PET-OMAD-S (machine-learned potential) run on Rb3KH4 (space group Pm-3m) finished: volume = 25.4 Å^3/atom
r2SCAN run on RuIrO4 (space group Cmmm) finished: volume = 10.5 Å^3/atom
MEAM (force field) run on TiAl3-type VPd3, (001) biaxial strain, ε = +1% finished: volume = 14.6 Å^3/atom [experimental value: unstrained VPd3 (I4/mmm): volume 14.34 Å³/atom (diffraction)]
SevenNet-l3i5 (machine-learned potential) run on SnSe2O6 (space group P2_1/c), (100) biaxial strain, ε = -1.2% finished: volume = 15.7 Å^3/atom
LDA run on gallium aluminum arsenide (Ga2Al3As5) (space group I-4m2) finished: volume = 22.3 Å^3/atom
PBEsol run on titanium vanadium nitride (Ti2V2N3) (space group C2/m) finished: volume = 10.0 Å^3/atom
r2SCAN+D3(BJ) run on yttrium tin germanide (Y2SnGe) (space group Pm) finished: volume = 24.8 Å^3/atom
PET-OMAD-S (machine-learned potential) run on MoSTe (space group F-43m) finished: volume = 21.8 Å^3/atom
PET-OMAD-S (machine-learned potential) run on tin phosphide (SnP2) (space group Pa-3) finished: volume = 20.8 Å^3/atom
optB88-vdW run on beta-gallium(II) sulfide, under uniaxial strain of +3% in the [11-20] direction finished: volume = 22.5 Å^3/atom [experimental value: unstrained GaS (P63/mmc): volume 21.57 Å³/atom (diffraction)]
PBEsol run on SrCa2Te3 (space group Immm) finished: volume = 32.8 Å^3/atom
PBEsol run on BaLaGa4 (space group P6/mmm) finished: volume = 25.4 Å^3/atom